(100) Al2 Ga1 In1 P4 surface (space group I-42m), 11.1 Å thin film; DFT-PBEsol; conduction band minimum below the vacuum level 4.24 eV
NbRhAs2 (space group Pnma); DFT-HSE06; density of electronic states g(E) within roughly 0.4 eV on either side of the Fermi level 0.352 states/eV per atom
PuMn2Si2 (space group I4/mmm), (100) surface, 3.8 Å film; DFT-PBEsol (remark: doubtful); mean nearest-neighbour distance 2.087 Å; geometric slab thickness excluding atomic radii 2.042 Å; smallest interatomic separation 1.969 Å
Ruddlesden–Popper NaLaTiO4; DFT-PBEsol; mean atomic volume 13.1 Å3/atom
Ba1 Fe1 O9 Sn2 Sr2 (space group P-3m1); DFT-PBEsol; total magnetic moment per atom 0.27 Bohr magnetons per atom
Mo2SSeTe2, sheet; N12 (remark: doubtful); IP 4.89 eV
ScZnIn2 (space group Cmcm), neutral H interstitial, 32-atom cell, from the pure elements; DFT-PBEsol; ΔE_f 0.29 eV
Al2 Bi1 Sb1, (110) surface slab, roughly 9 Å in thickness, outermost Bi sites occupied by As; DFT (LDA); conduction band minimum below the vacuum level 4.40 eV
Cd3HgSeTe3 (space group Cm), (010) surface, 11.3 Å film; DFT-PBEsol; conduction band minimum below the vacuum level 4.32 eV
Cs2InCrI6 (space group Fm-3m), (110) surface, 12.5 Å film; DFT-HSE06 (remark: not the ground state); IP 5.90 eV
Ag1 Ba2 Ir1 N1 (space group P4/mmm), V(Ir)⁰ defect, 30-site supercell; DFT-r2SCAN; density of electronic states g(E) within roughly 0.4 eV on either side of the Fermi level 0.460 states/eV per atom
L10 NiPt (space group P4/mmm); DFT-HSE06; density of electronic states g(E) within roughly 0.4 eV on either side of the Fermi level 0.343 states/eV per atom; spin polarisation in the vicinity of the Fermi level -36.92 %; largest local magnetic moment (spin contribution) 1.328 μB [experiment: Ni0.5Pt0.5 (alloy, Fm-3m): ordered moment 0.28 μB (for Ni, magnetic diffuse neutron scattering)]
Li2 Na3 O5 Sb1 (space group Cm); PBEsol+D3 (remark: doubtful: it includes the strain energy of another functional's geometry); energy of mixing ΔE_mix (reference states: Li5SbO5 and Na5SbO5, both in space group C2/m) 35.86 meV per atom
(001) Ge1 Si1 Ti1 surface (space group P2/c), 8.4 Å thin film; DFT-r2SCAN; surface energy σ 1.73 J/m2
Pb6 Se7 Sn2 Te1 (space group Pm), Sb(Se) defect (site 4 of 7), sublattice concentration 1/14; DFT-HSE06; calculated largest energy gap near the Fermi level 0.463 eV; calculated gap between the highest occupied and lowest unoccupied levels 0.000 eV
MgAu5As (space group P4/mmm), neutral As vacancy, 28-atom cell; DFT-r2SCAN; average outward breathing displacement of the defect's nearest neighbours -0.122 Å; max. displacement of host atoms 0.133 Å
(11-20) Cs1 La2 O4 Rb1 surface (space group P-6m2), 5.6 Å thin film; DFT (LDA) (remark: doubtful: it includes the strain energy of another functional's geometry); surface energy σ 0.90 J/m2
Co2 Mn1 Ti8 W1 (space group C2/m); mBEEF; calculated energy gap 0.00 eV
Li2TlICl2 (space group I-42m); HISS; effective mass of electrons 0.55 m0
Rb6K6Pd6SiC11 (space group P31m); DFT-HSE06; a-axis length 9.257 Å; c-axis lattice parameter 10.84 Å
(100) Ca1 Ir1 Pt1 Si2 surface (space group P4/nmm), 8.2 Å thin film; DFT-r2SCAN; vacuum work function 4.20 eV
La8 P3 Sb1 Te4 (space group R-3m), As(P) defect, sublattice concentration 1/6; vdW-DF; density of electronic states g(E) within roughly 0.4 eV on either side of the Fermi level 0.456 states/eV per atom
Cd1 Mg2 S4 Zn1 (space group Cm); TASK; direction-averaged hole mass m_h (harmonic mean) 0.721 m0
Ni1 Sc2 (space group Fd-3m), Fe(Ni) defect, sublattice concentration 1/8; TM (remark: doubtful: it includes the strain energy of another functional's geometry); substitution energy 0.96 eV